Formula	Symmetry	Case	Theory	Result	experiment
monoclinic PbCrO$_4$	-	-	r²SCAN	V/N 15 Å^3/atom	volume = 14.62 Å³/atom (diffraction)
ScN (scandium nitride)	Cmcm	-	GGA-PBE	V/N 13 Å^3/atom	ScN (Fm-3m): volume = 11.46 Å³/atom (diffraction)
Gd$_6$S$_{11}$ (gadolinium sulfide)	Pm	-	GGA-PBE	V/N 21 Å^3/atom	-
Hf-Au-Ga compound HfAuGa	P$\bar{6}$m2	-	r²SCAN	total magnetic moment per atom 0.0 Bohr magnetons per atom	-
Tl$_2$CdSe$_2$ (thallium cadmium selenide)	Ibam	-	HSE06	theoretical minimum direct band gap 1.47 eV	-
SrSn2Cl6	Amm2	-	r2SCAN+rVV10	mass density 3.77 g cm⁻³; cohesion energy 3.65 eV atom⁻¹	-
Si3KrO6	R-3m	temperature: 1200	PET-MAD corrected by r2SCAN, by classical dynamics at 300 K	linear expansion coefficient α at 300 K from MD with a DFT-corrected force field -2.4 ppm/°C	-
Ca2PdAu	Fm-3m	-	GGA-PBE	V/N 23 Å^3/atom	-